DFT results

We ran DFT-PBE on krutaite (copper diselenide) and found that its lattice constant a is 6.176 Å. Measurements on it find a = 6.123 Å.

When ordered Ge0.6Si0.4 (space group Cm, No. 8) is calculated with HSE06@PBE, the computed widest gap near the Fermi level is 0.978 eV and the computed gap between filled and empty levels is 0.978 eV. Experimentally, Ge0.6Si0.4 (alloy, amorphous) has an optical gap of 1.53 eV (film, hydrogenated (about 10 at.% H), E04 gap (absorption 10^4 cm-1), photothermal deflection spectroscopy).